Computed values

trigonal Al2GaN3 (P-3m1) (-1% [11-20] uniaxial strain) was studied in MACE-MPA-0 (machine-learned potential), where its volume equals 9 Å3/atom.

Ba2CaRuO6 (I4/m) was studied in r²SCAN (remark: not the ground state; doubtful), where its volume equals 15 Å3/atom.

orthorhombic TaTi2Si6 (C222) was studied in r²SCAN, where its ΔHf equals -0.5 eV atom⁻¹.

Within DD-RSH-CAM, wulfenite (MoPbO4) (I4_1/a) is found to have a calculated lowest direct band-gap energy E_dir of 4.713 eV.

Within vdW-DF3-opt2, scrutinyite (PbO2) (-0.5% [100] uniaxial strain) is found to have a volume of 14 Å3/atom. Measurements on unstrained PbO2 (Pbcn) find a volume of 13.49 Å³/atom (diffraction).

Within N12, NbIrCo2 (P4/mmm) (-0.8% biaxial strain in the (110) plane) is found to have an electronic density of states near the Fermi level (within about 0.2 eV) of 0.846 states/eV per atom, a ⟨vF⟩ of 3.132 10⁵ m/s, a direction-averaged ωp of 4.766 eV, a directionally averaged resistivity–mean free path product of 9.354 10⁻¹⁶ Ω m², a total energy per atom referenced to zero strain of 3.117 meV per atom and an average in-plane stress (tensile positive) of -4.274 GPa.

trigonal CdPb2S2Se (P-3m1) was studied in PET-OMAD-S (machine-learned potential), where its volume equals 24 Å3/atom.

rhombohedral ZnLuPO (R-3m) was studied in HSE, where its calculated VBM–CBM gap equals 1.8 eV.